First-principles data

When unstrained In2Zn2S5 (hexagonal) is measured, the optical gap is 2.5 eV (300 K, fundamental absorption edge). LDA predicts that In2Zn2S5 [No. 164] (on the lattice of Zn2Ga2S5) has a theoretical band gap of 0.00 eV.

LDA gives CsLiI2 [P-3m1] a theoretical band gap of 3.19 eV.

LDA gives InYCa2Se5 [No. 36] a theoretical band gap of 1.27 eV.

HSE06 gives a freestanding sheet of SnHfSe4 (remark: doubtful: the step to a band edge, which was taken from another method's bands, may not hold here) a theoretical band gap of 0.22 eV.

LDA gives AuLiSb [No. 93] a theoretical band gap of 0.00 eV.

PBEsol gives SnSi3Ge4 [Cm] (-1.5% biaxial strain in the (100) plane) a theoretical band gap of 0.00 eV.

rev-vdW-DF2 predicts that TiMnO2Br2 [No. 25] (+2% biaxial strain in the (001) plane) has a theoretical band gap of 0.00 eV.

LAK predicts that IrRuSi4 [No. 166] (at 2.5 GPa) has a theoretical band gap of 0.00 eV.

SCAN gives a freestanding sheet of PbPS3 a theoretical band gap of 2.29 eV.

PBE gives beryllium sulphate [No. 82] a theoretical band gap of 7.11 eV.

HSE06 gives a freestanding sheet of molybdenum(IV) sulfide (+3% uniaxial strain along a shortest lattice vector, other dimensions held) a theoretical band gap of 2.07 eV.

r²SCAN+SOC predicts that PbGe7 [No. 156] has a theoretical band gap of 0.00 eV.

PBEsol gives Zn2CdO3 [No. 8] (-1% uniaxial strain along [010]) (remark: doubtful: the gap is so narrow that the bands may be crossed or inverted) a theoretical band gap of 0.12 eV.

PBE0@PBE predicts that Ga2BiN3 [No. 156] (remark: doubtful: the step to a band edge, which was taken from another method's bands, may not hold here) has a theoretical band gap of 1.11 eV.

HSE06@PBE gives Al2RbCsBrCl5 [No. 44] a theoretical band gap of 2.36 eV.

PBEsol gives full-Heusler AlFe2Nb (-1.5% biaxial strain in the (001) plane) (remark: doubtful: the gap is so narrow that the bands may be crossed or inverted) a theoretical band gap of 0.04 eV.

PBEsol gives VLi8O6 [No. 148] a theoretical band gap of 0.00 eV.

PBEsol gives GeC7 [No. 215] (+0.5% biaxial strain in the (001) plane) a theoretical band gap of 2.15 eV.

HSE06@PBE gives ordered In0.75Ga0.25Se [No. 156] a theoretical band gap of 0.95 eV.

PBEsol predicts that BaCaTiO4 [I4mm] (+0.8% biaxial strain in the (100) plane) has a theoretical band gap of 1.77 eV.

Experimentally, GaS (3-layer polytype, R3m) has a band gap of 2.53 eV (nanostructure, optical). PBEsol+D3(BJ) predicts that GaS [R3m] (+2.4% uniaxial strain along [0001]) has a theoretical band gap of 1.50 eV.

Measurements on unstrained SrTiO3 (Pm-3m) find a band gap of 3.2 eV (298 K). LDA predicts that cubic strontium titanium oxide [No. 221] (-1.5% uniaxial strain along [111]) has a theoretical band gap of 1.74 eV.

PBEsol gives In2CdGeO6 [No. 187] (on the lattice of ZnIn2GeO6) a theoretical band gap of 0.00 eV.

Experimentally, unstrained TiNi (austenite, Pm-3m) has a band gap of 0 eV (metallic, no gap). LDA gives TiNi [Pm-3m] (on the lattice of TiPt) a theoretical band gap of 0.00 eV.